First-principles data

[TPSS] β-carborundum: calculated largest Eg near the Fermi energy = 1.477 eV, calculated HOMO-LUMO energy gap ΔEHL = 1.477 eV [expt.: band gap 2.4 eV (beta)]
[r²SCAN] Mg8PSe7 (space group Cm), long dopant–dopant distance: total magnetization of the cell = 2 μ_B, max. atomic spin moment ms = 0.492 μ_B, E(pair) − E(isolated defects) = -0.035 eV
[GGA-PBEsol] YFe6Ga6 (space group Immm), neutral Y-on-Fe antisite (site 2 of 2), 26-atom cell: average DOS within approximately ±0.4 eV of the Fermi level = 0.651 states/eV per atom, spin polarisation in the vicinity of the Fermi level = -22.01 %, total magnetization of the cell = 18.28 μ_B, max. atomic spin moment ms = 2.002 μ_B
[r²SCAN] Ni3PtY2Si4 (space group P-4m2), neutral Pt antisite on the Si site (site 1 of 3), simulation box of 30 atoms: average outward movement of the atoms coordinating the defect site = 0.156 Å, maximum displacement of a host atom from its unrelaxed position = 0.158 Å
[GGA-PBEsol] NiSc5Mg4 (space group P4/mmm), (1 0 1) slab, 12.6 Å slab: surface energy σ = 1.28 J/m2
[PET-OMat-S (machine-learned potential)] ordered Hf2.5Ti0.5MoN4 (space group P2/m): heat of formation = -1.41 eV atom⁻¹
[GGA-PBEsol] YFe2GeP (space group I4mm), (100) surface, 7.7 Å film: surface energy σ = 2.28 J/m2
[GGA-PBEsol] CsIF6 (space group R-3), (11-20) surface, 16.2 Å film: surface energy σ = 0.04 J/m2
[rev-vdW-DF2] Bi6Se2S4Te3 (space group Cm): ΔH_mix relative to Bi2Se2Te (R-3m) and Bi2S2Te (R-3m) = 0.616 meV per atom, directional harmonic mean hole mass ⟨1/mh*⟩⁻¹ = 0.511 m_0
[r²SCAN] Ni3Rh (space group P63/mmc), (0001) slab, 4.1 Å slab: magnetic moment per atom = 0.88 Bohr magnetons per atom
[r2SCAN50] Cd3Mg3S5Se (space group Pm): calculated largest Eg near the Fermi energy = 5.050 eV, calculated HOMO-LUMO energy gap ΔEHL = 5.050 eV
[N12] Os3RuP2O10 (space group C2/m) (remark: doubtful: it includes the strain energy of another functional's geometry): ΔH_mix relative to Os2PO5 (I41/amd) and Ru2PO5 (I41/amd) = -3.376 meV per atom
[PET-OMat-S (machine-learned potential)] Ti2Si (space group I4/mcm): atomic volume = 15.6 A^3/atom
[PET-OMat-S (machine-learned potential)] CuMgAs (space group P3m1), (11-20) slab, 6.2 Å slab: surface energy σ = 0.59 J/m2
[rev-vdW-DF2] ordered GeTe0.5S0.5Se (space group P21): CBM effective mass = 0.44 m_0
[r²SCAN] HfAgGe2 (space group P4/nmm), Sn substituting for Ge (next to 4 Ge and 4 Hf), 1 in 16: ΔE_sub = 0.34 eV
[HISS] RhNbO4 (space group P2/c), (001) surface, 5.1 Å film: calculated electronic band gap = 2.93 eV
[r²SCAN] indium orthovanadate (InVO4) (space group I41/a): atomic volume = 11.0 A^3/atom [expt.: InVO4 (Cmcm): volume 13.53 Å³/atom (diffraction)]
[WC] SrSb2 (space group P21/m): average DOS within approximately ±0.2 eV of the Fermi level = 0.247 states/eV per atom
[HSE06] NiCo2PdGe2 (space group P3m1), (11-20) slab, 6.0 Å slab: average DOS within approximately ±0.2 eV of the Fermi level = 0.253 states/eV per atom, spin polarisation in the vicinity of the Fermi level = -0.41 %, max. atomic spin moment ms = 1.920 μ_B
[r²SCAN] Al2CoTi (space group P4/mmm), neutral vacant Co site, simulation box of 32 atoms: average outward movement of the atoms coordinating the defect site = -0.059 Å, maximum displacement of a host atom from its unrelaxed position = 0.078 Å
[HLE17] SnAl2Sr3O9 (space group P-3m1), neutral O self-interstitial, simulation box of 45 atoms: average DOS within approximately ±0.4 eV of the Fermi level = 0.534 states/eV per atom
[HSEsol] Ti2ZrHf6 (space group P6/mmm): average DOS within approximately ±0.2 eV of the Fermi level = 0.566 states/eV per atom
[r²SCAN] stannite-type CZGeSe, Sn at the Zn position, 1/4 substitution: ΔE_sub = 2.00 eV
[HSE06] NbCu3S3Se (space group R3m), P at the Se position, 1/4 substitution: calculated largest Eg near the Fermi energy = 2.224 eV, calculated HOMO-LUMO energy gap ΔEHL = 0.000 eV
[SOGGA] NiAg11Sn4 (space group Pmm2): average DOS within approximately ±0.4 eV of the Fermi level = 0.338 states/eV per atom
[r²SCAN] orthorhombic calcium metastannate, (1 0 0) slab, 11.4 Å slab: surface energy σ = 1.49 J/m2
[MACE-MPA-0 (machine-learned potential)] Sr3Sc2O5Te (space group P4/mmm): incompressibility = 83 GPa
[LDA] CdSr2As2 (space group Cmc21), (1 0 0) slab, 4.4 Å slab (remark: doubtful: it includes the strain energy of another functional's geometry): surface energy σ = 0.97 J/m2
[B1WC] SbAsSe4 (space group Cm) (remark: doubtful: it includes the strain energy of another functional's geometry): ΔH_mix relative to AsSe2 (C2/m) and SbSe2 (C2/m) = 8.733 meV per atom
[MACE-MPA-0 (machine-learned potential)] SrRuGa (space group P4/nmm): lowest zone-centre optic mode frequency (negative when imaginary) = 86.23 1/cm
[HSE06] TlLuPo2 (space group R-3m): atomic volume = 36.3 A^3/atom